compound; space group; case; method; computed E_gap [eV]; observed
C5FeO5; C2/c; -; HSE06+D3; 4.90; -
C2N2S2Se; Pnma; pressurized to 1 GPa; DD-RSH-CAM; 4.12; -
SnZrO3; Amm2; +0.5% biaxial strain in the (010) plane; DFT (r2SCAN); 2.40; -
UGe2; Cmmm; +4.5% biaxial strain in the (100) plane; hybrid DFT (HSE06); 0.00; unstrained UGe2 (Cmmm): band gap 0 eV (a metal, no gap)
Y2Co4Si3P; P4mm; uniaxial [110] strain of +2%; DFT (PBEsol); 0.00; -
Sr2ZrHfO6; Fm-3m; -; HISS; 5.92; -
CsKBa2Sb2; P-6m2; -; hybrid DFT (HSE06); 0.95; -
Ni9AuPb2; P4/mmm; -; DFT (PBEsol); 0.00; -
SrCuSF; P4/nmm; -; HSEsol; 2.95; band gap 3.1 eV
C2H6Hg2O6S2; C2/c; pressurized to 1.5 GPa; HSEsol+SOC; 4.30; -
GeSe3; P2_1/m; -; hybrid DFT (HSE06); 0.21; GeSe3 (amorphous): optical gap 2.12 eV (film, evaporated, annealed at 250 C, Tauc plot)
V2Ru4ZnSi; P4/nmm; +1.5% (100) biaxial strain; DFT (PBEsol); 0.00; -
RuRh2In3; I4/mmm; +2.25% (001) biaxial strain; WC; 0.00; -
Zn2SnPbAs4; Ama2; -; hybrid DFT (HSE06); 0.00; -
MgZn5Se2Te4; P3m1; -; hybrid DFT (HSE06); 1.66; -
Ti; Pm-3n; -; rev-vdW-DF2; 0.00; Ti (P63/mmc): band gap 0 eV (a metal, no gap)